calcite (CaCO3) / r2SCAN meta-GGA / ε_inf: 2.63 [experiment: electronic permittivity 2.17 (along c, infrared reflectance)]
BaTe4O9 (C2/c) / DFT-LDA / atomic volume: 15.8 Å³ per atom [experiment: volume 16.88 Å³/atom (293 K, diffraction)]
Ag2GeS3 (Cmc21) / PBE0 / formation energy from the elements: -0.32 eV atom⁻¹ [experiment: formation enthalpy -198 kJ/mol, or -0.342 eV/atom (298 K, EMF)]
hexagonal Fe2BP3O12 (#176) / BLYP / atomic volume: 12.4 Å³ per atom [experiment: volume 11.49 Å³/atom (293 K, diffraction)]
monoclinic Nb2K3AsSe11 (#9) / r²SCAN+rVV10 / cell length a: 14.928 Å / cell parameter along the b axis: 12.868 Å / lattice constant c: 9.944 Å / unit-cell angle β: 100.68 degrees
tetragonal Ga3Co (#136) / GGA-PBEsol / formation energy from the elements: -0.30 eV atom⁻¹ [experiment: formation enthalpy -118 kJ/mol (give or take 0.023, by high-temperature direct synthesis calorimetry)]
monoclinic Hg3Bi2S2Cl8 (#12), lattice parameters and atomic positions from r2SCAN+rVV10 / DD-RSH-CAM with spin-orbit coupling / calculated smallest direct gap: 4.22 eV [experiment: optical gap 3.26 eV (at an unstated temperature, by optical measurement)]
α-Ta2SrO6 / revPBE+D3 / formation energy from the elements: -2.95 eV atom⁻¹
monoclinic V2CaO6 (#12) / r²SCANh / calculated smallest direct gap: 4.23 eV
orthorhombic RbYTe2O6 (#62) / HSE06+D3 / atomic volume: 17.1 Å³ per atom [experiment: volume 17.90 Å³/atom (298 K, diffraction)]
zircon-type YPO4 / HSE06 hybrid DFT / cell length a: 6.910 Å / lattice constant c: 6.006 Å [experiment: a = 6.9, c = 6 Å (xenotime (zircon type), approximate, rounded value)]
ottemannite Sn2S3 (Pnma) / revPBE+D3 / atomic volume: 22.2 Å³ per atom [experiment: volume 23.34 Å³/atom (diffraction)]
L12 Ni3Fe / BEEF-vdW / effective isotropic shear modulus μ: 91.3 GPa / tensile modulus (isotropic): 234 GPa / isotropic Poisson ratio ν: 0.284 / elastic tensor component C11: 259 GPa / elastic tensor component C12: 141 GPa / elastic tensor component C13: 141 GPa [experiment: C11 250.8 GPa (rectangular parallelepiped resonance), C12 148 GPa (298 K)]
orthorhombic Cs4GeP4Se12 (#29) / PBE+D3 / atomic volume: 31.5 Å³ per atom [experiment: volume 32.01 Å³/atom (293 K, diffraction)]
2H-AlN / rVV10 / effective isotropic shear modulus μ: 125 GPa / tensile modulus (isotropic): 306 GPa / isotropic Poisson ratio ν: 0.231 / elastic tensor component C11: 375 GPa / elastic tensor component C12: 121 GPa / elastic tensor component C13: 88.6 GPa [experiment: shear modulus 137 GPa (ceramic, 298 K, hot-pressed), Young's modulus 300 GPa (ceramic, 95% purity, zero open porosity), Poisson's ratio 0.25 (hexagonal, ceramic), C11 410 GPa (wurtzite, 300 K), C12 140 GPa, C13 99 GPa (wurtzite, 298 K)]
fluorite-type SrCl2 (#225) / optB86b-vdW / atomic volume: 28.0 Å³ per atom [experiment: volume 28.30 Å³/atom (diffraction)]
tetragonal VNdO4 / r2SCAN meta-GGA (remark: 4f levels left out) / calculated band gap: 3.37 eV [experiment: optical gap 3.72 eV (zircon, single crystal, 298 K, direct, optical absorption)]
cubic Hf3N4 (I-43d) / r²SCAN+rVV10 / atomic volume: 10.7 Å³ per atom [experiment: volume 10.75 Å³/atom (diffraction)]
YVO4 (I41/amd) / DFT-LDA / static dielectric constant κ: 10.9 [experiment: static permittivity 11.03 (polycrystal, microwave TE01δ resonator)]
monoclinic EuK2SiSe5 (#14) / AM05 / formation energy from the elements: -1.09 eV atom⁻¹
B2 AlIr (#221) / BEEF-vdW / cell length a: 3.019 Å [experiment: a = 2.977 Å (B2)]
Cr3C2 (Pnma) / vdW-DF2 / net magnetization: 0.00 μ_B/atom
USi3 (Pm-3m) / vdW-DF2 / formation energy from the elements: -0.07 eV atom⁻¹ [experiment: formation enthalpy -31.6 kcal/mol, or -0.343 eV/atom (298 K)]
orthorhombic perovskite FeTbO3 / r²SCAN+rVV10 / atomic volume: 11.2 Å³ per atom [experiment: volume 11.39 Å³/atom (diffraction)]
CeNi2Al3 (P6/mmm) / optB88-vdW / spin magnetic moment of Ce: 0.00 μB
tetragonal SrO2 (#139) / optB86b-vdW / atomic volume: 13.9 Å³ per atom [experiment: volume 13.76 Å³/atom (diffraction)]
AgPd(IO3)3 (P-1) / rVV10 / atomic volume: 15.8 Å³ per atom [experiment: volume 15.61 Å³/atom (173 K, diffraction)]
Heusler Pd2ZrAl (Fm-3m) / AM05 / cell length a: 6.381 Å [experiment: a = 6.406 Å (polycrystal, powder XRD)]
rutile GeO2 (#136) / BLYP / cell length a: 4.537 Å / lattice constant c: 2.925 Å [experiment: a = 4.395, c = 2.859 Å (rutile)]
Bi2MnTe4 (R-3m) / optB88-vdW (remark: without LO-TO splitting) / highest Γ-point phonon frequency: 145 1/cm
defect chalcopyrite In2CdTe4 / B3LYP / calculated band gap: 1.79 eV [experiment: band gap 1.27 eV (optical absorption)]
orthorhombic ZnCs2Ge3Te8 (#19), lattice parameters and atomic positions from r2SCAN+rVV10 / LAK / calculated smallest direct gap: 0.92 eV [experiment: band gap 1.07 eV (orthorhombic)]